DFT results

compound, symmetry, system, theory, theoretical band-gap energy [eV], measured
TeSe, P2, -, rVV10, 0.0, "Se0.5Te0.5 (alloy, P3121): optical gap = 0.75 eV (approximate, nominal composition, optical absorption)"
YTeF, "P4/nmm, no. 129", "(100) face, 8.1 Å thick film", PBE0@PBE, 2.8, -
MgBe2B2O6, Pnnm, -, DFT (r2SCAN), 7.0, -
delta-gallium selenide, "P6₃mc, no. 186", "freestanding sheet, 2 monolayers", HSE06@PBE, 2.2, "GaSe (P63mc): band gap = 3.5 eV (film, 1 layer, 77 K, scanning tunnelling spectroscopy)"